{"formula": "Ge2STe", "sg": "R3m", "case": "-1.5% biaxial strain in the (0001) plane", "xc": "PBEsol", "energy relative to the unstrained cell [meV/atom]": 3.885, "mean in-plane stress, positive in tension [GPa]": -1.776}
{"formula": "IrAg2Ni", "sg": "I4/mmm", "case": "in the unit cell of IrCo2Ni", "xc": "r2SCAN", "density of states within about 0.2 eV of the Fermi level [states/eV per atom]": 1.077, "mean Fermi velocity [10⁵ m/s]": 2.758, "spin polarisation near the Fermi level [%]": -34.51, "largest spin moment on one atom [μB]": 0.305}
{"formula": "CrSbF6", "sg": "R-3", "case": "on the lattice of MoSbF6", "xc": "PBEsol+DMFT", "largest lasting moment of a d shell in the paramagnet [μB]": 2.960, "largest instantaneous moment of a d shell [μB]": 3.044}
{"formula": "YScCTe", "sg": "P6_3mc", "xc": "HSE06", "energy of formation [eV/atom]": -1.04}
{"formula": "Pt5CuSi", "sg": "P4/mmm", "xc": "HSE06", "computed band gap [eV]": 0.00}
{"formula": "LaScO3", "sg": "R-3c", "case": "in the unit cell of LaAlO3", "experiment": "unstrained LaScO3 (Pnma): band gap = 6.0 eV (onset of optical conductivity)", "xc": "r2SCAN", "computed smallest direct gap [eV]": 5.083}
{"formula": "NbZr2Te3SSe2", "sg": "Cm", "xc": "rVV10", "bulk modulus [GPa]": 33}
{"formula": "MnCu4In", "sg": "F-43m", "case": "uudd state", "experiment": "MnCu4In (P63mc): ordered moment = 4.5 μB (for Mn, at 22 K, by neutron diffraction)", "xc": "PBEsol", "density of states within about 0.4 eV of the Fermi level [states/eV per atom]": 0.461, "largest spin moment on one atom [μB]": 3.781}